Calculated properties

Measurements on AuAl2 (Fm-3m) find a volume of 18.00 Å³/atom (diffraction). At the PBEsol level, purple plague (AuAl2) shows a mean atomic volume of 18.1 A^3/atom.
According to r2SCAN, a neutral Sc-on-Na antisite in NaScNCl (R3m) (52-atom cell) has a net spin magnetization integrated over the cell of 2 μB and a highest spin moment of any atom of 0.365 μB.
At the PBE level, AlPb (100) (C2/m, monoclinic) (5.3 Å slab) shows an electronic density of states near the Fermi level (within about 0.2 eV) of 0.562 states/eV per atom.
At the PBEsol level, W3MoRu2 (Amm2) shows a mean atomic volume of 15.0 A^3/atom.
At the r2SCAN level, a (100) slab of Ba2PdO3 (roughly 10 angstroms thick) shows a work function φ of 2.36 eV.
According to PBEsol, an Al_Si center in ZrSiC2 (P6_3mc, hexagonal) (1 of 8 replaced) has a cell parameter a of 3.306 Å, a unit-cell parameter c of 11.20 Å, an average distance from the dopant site to its 4 nearest neighbors of 2.060 Å and a relative variation of the volume per atom of 0.899 %.
According to PBEsol, InAl4Sb5 (11-20) (R3m, rhombohedral) (8.8 Å slab) has an average nearest-neighbor distance ⟨d_NN⟩ of 2.677 Å, a slab thickness d between the centres of the outermost atoms of 7.703 Å and a shortest interatomic distance of 2.650 Å.
At the PBEsol level, a P_S center in Pb3S2Se (I4/mmm, tetragonal) (1 of 10 replaced) shows a substitutional energy of 1.78 eV.